| Compound | Symmetry | Functional | Result | lab value |
|---|---|---|---|---|
| CsCuHfSe3 | Cmcm | HSE06 | calculated smallest valence-to-conduction band separation at the same k-point 1.14 eV | band gap = 1.2 eV (powder, diffuse reflectance) |
| monoclinic AsSe2 | C2 | r2SCAN, without spin-orbit coupling, averaged at 300 K, over all directions | direction-averaged hole mass 0.33 m_0 | - |
| cubic ReCrO6 | Fm-3m | r²SCAN | magnetic moment per atom 0.0 μ_B/atom | - |
| Ti2TaCN2 | P4/nmm | r²SCAN | bulk elastic modulus 308 GPa | - |